DFT results

formula  symmetry  case  method  remark  result  expt.
Sr$_3$GeO  Pm$\bar{3}$m, #221  on the lattice of Ca3GeO  HSE  without LO-TO splitting  maximum zone-center phonon frequency (no LO-TO splitting) 402 cm⁻¹  -
SnGe$_4$SSe$_4$  R3m, #160  -  DFT-LDA  doubtful: it includes the strain energy of another functional's geometry  E$_{form}$ -0.30 eV/atom  -
ordered Mg$_{0.5}$Zn$_{0.5}$O  P4/mmm, #123  -3% uniaxial strain along [110]  optB88-vdW  -  strain energy 6.921 meV atom⁻¹; uniaxial stress (+ tensile, − compressive) -7.823 GPa  -
Al$_5$Sb$_3$Se$_3$  Pmm2, #25  -  HSE  -  average volume per atom 28.5 A^3/atom  -
TaHf$_4$VC$_3$  P3m1, #156  on the lattice of TaNb4VC3  GGA-PBEsol  doubtful  density of states within about 0.2 eV of the Fermi energy 0.839 states/eV per atom  -
Cs$_2$CN$_2$  C2/m, #12  -  HSE  -  E$_{form}$ -0.45 eV/atom  -
AgAlS3SnTe  P1  -  GGA-PBEsol  -  max. Γ phonon freq. (computed cell) 430.9 cm⁻¹; ΔH$_{mix}$ relative to AgAlSnTe$_4$ (I$\bar{4}$) and AgAlSnS$_4$ (I$\bar{4}$) 9.817 meV atom⁻¹  -
gamma′-TaCo$_3$  -  -  HSE  -  lowest ω$_{opt}$(Γ) (< 0 if imaginary) 178.8 cm⁻¹  -
HfAuCuAl  F$\bar{4}$3m, #216  -  HSE  without LO-TO splitting  maximum zone-center phonon frequency (no LO-TO splitting) 224 cm⁻¹  -
Ag$_2$CuAsS$_4$  I$\bar{4}$, #82  -  GGA-PBEsol  -  average volume per atom 20.3 A^3/atom  -
Ga$_4$Sn$_2$TeS  I$\bar{4}$, #82  -  PET-MAD-S 1.6 (machine-learned potential)  -  average volume per atom 27.6 A^3/atom  -
YbCo2Ge2  I4/mmm  -  GGA-PBEsol  doubtful: it relaxed to a cell whose proportions differ from the given one's by over 8%  average volume per atom 15.2 A^3/atom  -
lead tetrachloride  I$\bar{4}$2m, #121  at 6 GPa  rVV10  -  average volume per atom 23.9 A^3/atom  PbCl4 (C2/c) at ambient pressure: volume = 30.40 Å³/atom (150 K, diffraction)
SrScAgTe$_3$  Cmcm, #63  -  HSE  -  E$_{form}$ -1.28 eV/atom  -
MgLaZn$_2$In  I$\bar{4}$m2, #119  -  HSE  doubtful: it includes the strain energy of another functional's geometry  E$_{form}$ -0.42 eV/atom  -
TaVMoRu  P4mm  -  GGA-PBEsol  -  C$_{13}$ 159.2 GPa; C$_{33}$ 460.6 GPa; C$_{44}$ 87.78 GPa; isotropic Poisson ratio (VRH) 0.316; polycrystalline longitudinal sound velocity 5.771 km/s; v$_t$ (polycrystal) 2.996 km/s  -